Computed values

AlB2N3 (P-4m2) (at 1.5 GPa) was studied in DFT (r2SCAN), where its cell volume per atom equals 7.2 Å³/atom.

ordered Ga0.6Al0.4P0.4Sb0.6 (R3m, no. 160) was studied in DD-RSH-CAM, where its computed smallest direct gap equals 0.708 eV.

K2PbHfTe4 (P2/m) was studied in BEEF-vdW, where its min. optical phonon freq. at Γ (imag. as negative) equals 28.04 cm⁻¹.

Within SOGGA11-X, iron(III) niobate (F222, no. 22) is found to have a computed energy gap of 5.10 eV. In experiments on FeNbO4 (phase not stated), the optical gap is 2.05 eV (indirect, photoelectrolysis quantum efficiency).

TlInS2-II (R-3m) was studied in DFT (PBEsol), where its computed smallest direct gap equals 1.013 eV. Experiment gives TlInS2 (layered, C2/c) a smallest direct gap of 2.58 eV (10 K, absorption and reflection spectroscopy).

Within DFT (PBEsol), InAl2As2Sb (P3m1, no. 156) is found to have a computed energy gap of 0.30 eV.

Nb2OSe3 (P3m1, no. 156) was studied in r2SCAN+D3(BJ) (remark: without LO-TO splitting), where its highest Γ-point phonon frequency equals 465 cm⁻¹.

Within hybrid DFT (HSE06), Sc3Li2Zn (P4/mmm, no. 123) is found to have a near-Fermi-level density of states (DOS, window half-width ≈ 0.2 eV) of 0.750 states/eV per atom, a polycrystalline shear modulus in the Voigt-Reuss-Hill approximation of 27.84 GPa, an E_Hill of 69.50 GPa, a stiffness matrix element C11 of 79.55 GPa, a stiffness matrix element C12 of 33.47 GPa and a stiffness matrix element C13 of 34.21 GPa.

rock-salt strontium oxide (Fm-3m, no. 225) (-2.4% (110) biaxial strain) was studied in DFT (PBEsol), where its cell volume per atom equals 16.4 Å³/atom. Experimentally, unstrained SrO (Fm-3m) has a volume of 17.01 Å³/atom (diffraction).

Cu2PbGeCl6 (R-3, no. 148) was studied in DFT (PBEsol), where its directionally averaged hole effective mass (harmonic mean) equals 1.583 m_e, its polycrystalline shear modulus in the Voigt-Reuss-Hill approximation equals 8.36 GPa, its E_Hill equals 23.31 GPa, its νH equals 0.394 and its longitudinal wave speed cL in a polycrystal equals 3.398 km s⁻¹.

Within DFT (PBEsol), BeZn4S5 (I-4m2, no. 119) (+1.2% (001) biaxial strain) is found to have a min. optical phonon freq. at Γ (imag. as negative) of 71.98 cm⁻¹, an orientationally averaged electronic relative permittivity εr,∞ of 5.950, a polarization-averaged long-wavelength refractive index of 2.439 and a birefringence (ne − no) of -0.009.

Within PET-OMat-S+D3(BJ) (machine-learned potential), ordered Sc0.375In0.375Ga0.25N (P2/m, no. 10) (-2.4% (010) biaxial strain) is found to have a cell volume per atom of 11.1 Å³/atom.

Ca2Au (Cmce, no. 64) ([100] axis strained uniaxially by +1%) was studied in DFT (LDA), where its near-Fermi-level density of states (DOS, window half-width ≈ 0.2 eV) equals 0.802 states/eV per atom.

Within DFT (PBEsol), dinickel boride (I4/mcm, no. 140) ([001] axis strained uniaxially by -1.2%) (remark: without LO-TO splitting) is found to have a highest Γ-point phonon frequency of 500 cm⁻¹.

Within DFT (r2SCAN), nickel germanide (P63/mmc, no. 194) (using the NiSn cell parameters) (remark: without LO-TO splitting) is found to have a highest Γ-point phonon frequency of 227 cm⁻¹.

Within PET-OMAD-S (machine-learned potential), MgLaAgP2 (Cm, no. 8) is found to have a cell volume per atom of 21.3 Å³/atom.